DFT results

| formula | space group | case | functional | remark | result | expt. |
|---|---|---|---|---|---|---|
| ordered Cs0.5Rb0.5ScO2 | P-6m2 | - | DFT-r2SCAN | - | density 5.022 g/cm^3; ⟨d_NN⟩ 2.362 Å; lattice parameter a 3.295 Å; lattice constant c 13.09 Å; average of the 6 shortest interatomic distances from the Sc site 2.177 Å | - |
| Pb6S3SeTe2 | C2/m | - | DFT-HSE06 | - | theoretical direct band gap 0.819 eV | - |
| intermetallic CoNi3 | R-3m | +1.6% equibiaxial strain in (0001) | EAM (force field) | without LO-TO splitting | top zone-centre optical mode 307 1/cm | - |
| monoclinic AgCNS | - | P = 4 GPa | DFT-r2SCAN | - | mean atomic volume 16 Å3/atom | AgCNS (C2/c) at ambient pressure: volume = 18.00 Å³/atom (293 K, diffraction) |
| ordered In0.25Ga0.5Al0.25As0.25Sb0.75 | Cm | - | DFT (LDA) | - | mean atomic volume 28 Å3/atom | - |
| ZnCd5Se2Te4 | P3m1 | - | r2SCAN+D4 | - | mean atomic volume 32 Å3/atom | - |
| SrBeAsH | P3m1 | - | HLE16 | - | relative permittivity ε_r (electronic contribution, averaged over directions) 7.593; orientationally averaged refractive index in the long-wavelength limit 2.756; refractive index difference n_e − n_o -0.252 | - |
| intermetallic ZrNi4Ag | F-43m | - | r2SCAN+SOC | - | mean atomic volume 13 Å3/atom | - |